At the MS1 level, Tl2NiBr5 (I4mm) shows a volume per atom of 33.8 Å^3/atom.

At the HSE06 level, BiTeF (P63mc) (+1% biaxial strain in the (0001) plane) shows a volume per atom of 28.8 Å^3/atom.

According to PBEsol, Bi2WO6 (Aea2) (-2.25% strain applied along the [010] axis) has a volume per atom of 13.6 Å^3/atom. In experiments on unstrained Bi2WO6 (Pca21), the volume is 13.53 Å³/atom (296 K, diffraction).

According to optB86b-vdW, Zn4SnSiO8 (F-43m) has a volume per atom of 10.8 Å^3/atom.

According to optB86b-vdW, rhombohedral BaTiO3 (R3m) (+0.75% strain applied along the [11-20] axis) has a volume per atom of 12.9 Å^3/atom. When unstrained BaTiO3 (R3m) is measured, the volume is 12.83 Å³/atom (diffraction).

According to HSE06, Y2Ni2Te (P-6m2) (biaxially strained by -2% in the (0001) plane) has a volume per atom of 21.9 Å^3/atom.

At the PET-MAD-S 1.6+D3(BJ) (machine-learned potential) level, Li2AgBiF6 (R3) shows a volume per atom of 11.5 Å^3/atom.

At the HSE06 level, Ta5Mo (P2/m) shows a volume per atom of 17.6 Å^3/atom.

At the r²SCAN+rVV10 level, Sn2PtS3Se3 (P3m1) (+2.4% strain applied along the [0001] axis) shows a volume per atom of 23.5 Å^3/atom.

According to MACE-MPA-0 (machine-learned potential), B2 PdIn (+1.5% strain applied along the [111] axis) has a volume per atom of 17.9 Å^3/atom.

At the LDA level, Sn2Ge2S2TeSe (Pm) shows a volume per atom of 23.7 Å^3/atom.

At the HSE12 level, Ca2La2CuAgP4 (Cm) shows a volume per atom of 24.5 Å^3/atom.

At the PBEsol level, HfNb2 (P-62m) shows a volume per atom of 19.0 Å^3/atom.

At the OFR2 level, SrCaCl2Br2 (P-1) shows a volume per atom of 29.2 Å^3/atom.

At the optB88-vdW level, BaHfP2 (C2/m) shows a volume per atom of 24.7 Å^3/atom.

At the r²SCAN level, InGaB3Sb5 (Cm) shows a volume per atom of 22.9 Å^3/atom.